Simulation summary

Sn4SSe2Te (Pm) by rev-vdW-DF2 -> calculated band gap 0.49 eV
orthorhombic Sr4Ni2O7 (Cmce) by PBE+U -> formation energy -2.33 eV/atom
orthorhombic ZrSn2SiO8 (Cmm2) by MACE-MPA-0 (machine-learned potential) -> volume 11.5 Å³/atom
ordered In0.5Ga0.5Se, two-dimensional structure by PBE+D3(BJ) (remark: doubtful) -> ionization potential 5.86 eV
trigonal TiTa4NbC6 (P3m1), uniaxially strained by +0.8% along [0001] by GGA-PBEsol -> mean transverse strain -0.198 %
orthorhombic La4Mn3RuSi4 (Pmm2) by GGA-PBEsol -> density 6.468 g/cm³, mean distance to the nearest neighbour 2.603 Å, lattice constant a 4.067 Å, lattice constant b 8.100 Å, lattice constant c 7.278 Å, mean distance from the Ru site to its 4 nearest neighbours 2.397 Å
tetragonal nickel monosilicide (P4/mmm) by SevenNet-l3i5 (machine-learned potential) (remark: doubtful: it relaxed to a cell whose proportions differ from the given one's by over 8%) -> volume 11.3 Å³/atom [measured: NiSi (Pnma): volume 12.15 Å³/atom (diffraction)]
monoclinic ZrGeSiO6 (P2) by PET-MAD-S 1.6 (machine-learned potential) -> volume 18.1 Å³/atom
rhombohedral ordered Si0.5Ge0.5 (R-3m), (11-20) biaxial strain, ε = -1.5% by PBE0@PBE -> calculated smallest direct gap 1.999 eV
gamma-TaNO, uniaxially strained by -1.5% along [010] by GGA-PBEsol -> volume 13.3 Å³/atom [measured: unstrained TaNO (C2/m): volume 13.51 Å³/atom (diffraction)]
tetragonal MnFeNi2 (P4/mmm) by MACE-MPA-0 (machine-learned potential) (remark: not the ground state) -> lowest optical phonon at the zone centre (negative if imaginary) 188.3 cm⁻¹
monoclinic ordered Hf0.25Zr0.5Ti0.25O2 (Pm), uniaxially strained by +2.4% along [100] by GGA-PBEsol -> hole mass (harmonic mean over directions) 2.654 m_e, energy relative to the unstrained cell 2.122 meV/atom, uniaxial stress, positive in tension 1.506 GPa
tetragonal vanadium(III) nitride (P4/nmm), under 4 GPa by GGA-PBE -> volume 8.6 Å³/atom [measured: VN (Fm-3m) at ambient pressure: volume 8.77 Å³/atom (diffraction)]
L10 NiFe (P4/mmm), at 3 GPa by GGA-PBE -> density of states within about 0.2 eV of the Fermi level 0.627 states/eV per atom, mean Fermi velocity 4.615 10⁵ m/s, spin polarisation near the Fermi level -41.29 %, largest spin moment on one atom 2.626 μB [measured: Fe0.5Ni0.5 (alloy, Fm-3m) at ambient pressure: ordered moment 2.54 μB (single crystal, for Fe, 300 K, disordered, neutron scattering)]
GaAlN2O8 (C2), -0.8% biaxial strain in the (001) plane by HSE06@PBE -> calculated smallest direct gap 6.310 eV
PtCu2Al (R3m) by GGA-PBEsol -> density of states within about 0.2 eV of the Fermi level 0.245 states/eV per atom
BaCaTi2O6 (Fm-3m) by PBE0 -> calculated band gap 4.05 eV
Ca2YCr3O8 (P4/mmm) by r²SCAN -> largest spin moment on one atom 2.700 μB
cubic lead(II) zirconate by rSCAN -> electron effective mass 0.29 m_e
MgZn4S5 (R3m) by GGA-PBE -> electron effective mass 0.18 m_e
orthorhombic ZrVMn (Imma) by MACE-MPA-0 (machine-learned potential) -> bulk modulus 172 GPa
orthorhombic MgCuPCl (Pmm2) by GGA-PBEsol -> volume 21.1 Å³/atom
trigonal Al2AsBi (P3m1) by GGA-PBEsol -> volume 27.2 Å³/atom
Ge3N4 (P31c), -2.4% biaxial strain in the (0001) plane, other dimensions held by r²SCAN -> energy relative to the unstrained cell 20.58 meV/atom, mean in-plane stress, positive in tension -11.52 GPa